Calculated properties

## hydroxylated α-cristobalite SiO2(101) with 4.9 single silanols per nm², etch step (*NH)3SiF + HCl(g) → (*NH)2SiClF + *NH2 (HCl breaking the Si-N back bond; NH in place of three of the site's O neighbours), 1.63 nm² cell
r2SCAN+rVV10 results
remark: this method missed its lab check on barriers; a higher saddle may lie on the way; the saddle covers only a later part of the step
activation barrier (from the adsorbed state): 0.69 eV
transition-state energy (relative to the separated reactants): 0.19 eV
overall barrier (largest rise from any state to a later one): 0.69 eV

## one bromine atom incorporated on the tungsten sublattice of tetragonal WSi2 at 3.1 Å below the silicon-terminated (112) face, Br relaxes off the site
BEEF-vdW on rescaled rev-vdW-DF2 geometries results
remark: the same calculation in rev-vdW-DF2 missed its lab check on pure metals; metastable, as a structure with a displaced host atom lies over 1 eV lower
substitution energy (Br taken from gaseous HBr minus ½ H2, W returned to solid W): 6.01 eV

## O interstitial in amorphous Ga-Zn-O (Ga:Zn = 5:1), charge 0, as a peroxide ion, with O bonded to Ga at 1.87 Å, and O bonded to Ga at 1.87 Å, Ga at 2.11 Å
DFT-r2SCAN results
remark: a learned potential made the glass
O-O bond length: 1.487 Å
highest harmonic wavenumber of the defect's atoms, with the host held: 899 cm-1
mean Bader charge of that O: -0.72 e

## 4H-carborundum, Pb-for-Si substitution (PbSi), 4H polytype, hexagonal (h) Si site, neutral, 1e20 defects/cm³
HSE06 (partly with r2SCAN force constants) + T-matrix and Boltzmann transport results
remark: the same calculation in r2SCAN missed its lab check; from a small supercell, whose images affect the defect strongly
mean phonon-defect scattering rate from the mass change alone (2 THz): 5.0 ns⁻¹
mean phonon-defect scattering rate from the mass change alone (3 THz): 72 ns⁻¹
mean phonon-defect scattering rate from the mass change alone (4 THz): 870 ns⁻¹
mean phonon-defect scattering rate from the mass change alone (6 THz): 130 ns⁻¹
mean phonon-defect scattering rate from the mass change alone (8 THz): 62 ns⁻¹
mean phonon-defect scattering rate from the mass change alone (12 THz): 70 ns⁻¹

## TaIrTe4 (tantalum iridium tetratelluride) (Pmn21), axes a < b < c
DFT-r2SCAN results
remark: without dispersion, so weakly bound layers or chains may lie too far apart
lattice constant a: 3.825 Å
lattice constant b: 12.603 Å
lattice constant c: 14.023 Å
experimental value: a = 3.77 Å (layered orthorhombic Pmn2_1, on the paper's own axes)

## bare Co(0001), reaction H2 → H* + H*, 0.84 nm² cell, gas at 10 Pa
transition-state theory on optB88-vdW//r2SCAN+rVV10 results
remark: r2SCAN+rVV10 missed its lab check on barriers
log10 of the rate constant of the reaction from the adsorbed state in s⁻¹ (250 °C): 12.8
log10 of the reverse rate constant in s⁻¹ (250 °C): 7.7
log10 of the reaction probability per collision (250 °C): -0.2

## hexagonal gallium(III) nitride, F-for-N substitution (FN), with the pure elements as reservoirs
r2SCAN with HSE06 band edges results
remark: not checked against measurements
formation energy with Fermi level in mid gap: -1.55 eV
most stable charge with Fermi level in mid gap: 2 e

## amorphous HfO2 with 6.7 OH per nm², reaction [C6H6N]* + Hf(MeCp)2Me2 → Me* + [C6H6N]Hf(MeCp)2Me (Hf(MeCp)2Me2 = dimethylbis(methylcyclopentadienyl)hafnium) at a full inhibitor layer of aniline (bound by aniline + OH* → C6H6N* + H2O; 4.2 per nm²), 1.19 nm² cell, gas at 10 Pa
transition-state theory on optB88-vdW//r2SCAN+rVV10 results
remark: not checked against measurements; a higher saddle may lie on the way; crowded by its periodic images; from a constrained structure, not a true saddle; one patch of a glass that a learned potential made; with estimated vibrations
log10 of the net rate per site in s⁻¹, ignoring competing reactions (150 °C): -19.8
log10 of the net rate per site in s⁻¹, ignoring competing reactions (250 °C): -16.6
log10 of the net rate per site in s⁻¹, ignoring competing reactions (350 °C): -14.4

## TiN(100) (bare) versus OH-terminated a-SiO2 at 4.1 per nm², initial uptake of bis(cyclopentadienyl)ruthenium after the inhibitor acetylacetone (enol) (100 Pa; a full layer wherever it stays), precursor at 10 Pa
transition-state theory on optB88-vdW//r2SCAN+rVV10 (no better than guessing on published processes) results
remark: r2SCAN+rVV10 missed its lab check on sticking probabilities; first steps on ideal surfaces, not a film's selectivity; one patch of a glass that a learned potential made; the slab has a lower form; this approach missed its lab check on selectivity; uptake on TiN(100) may be too low
log10 of the uptake rate on TiN(100) over that on SiO2 (150 °C): -48.5
log10 of the uptake rate on TiN(100) over that on SiO2 (250 °C): -40.1
log10 of the uptake rate on TiN(100) over that on SiO2 (350 °C): -34.3

## reaction Al(N(CH3)2)Cl2* → AlCl2* + N(CH3)2* on Al-terminated θ-CuAl2(001)
RPBE//rev-vdW-DF2 results
activation barrier from the adsorbed reactant: 0.90 eV
energy of the transition state relative to the gas-phase reactant: -0.28 eV

## interstitially incorporated Ga in amorphous SiO2, charge +3, mean over cells' lowest sites
DFT-r2SCAN results
remark: a learned potential made the glass
Bader charge of Ga: 2.02 e
net spin moment: 0 μB

## Si–N bond rupture upon H2SO4 attack on the silicon nitride model compound Si(NH2)3-NH2 in aqueous media, 3 further explicit waters, etchant at 1 mol/L, its parts already together, associative path
ωB97M-V/SMD//B3LYP-D4 results
remark: this method missed its lab check
electronic energy of the reactant complex relative to the separated reactants: -115.2 kJ/mol
electronic energy of the first transition state relative to the separated reactants (Si-O forms): -108.9 kJ/mol
electronic energy of the intermediate relative to the separated reactants (adduct): -183.3 kJ/mol
electronic energy of the second transition state relative to the separated reactants (Si-N breaks): -118.8 kJ/mol
electronic energy of the product complex relative to the separated reactants: -219.7 kJ/mol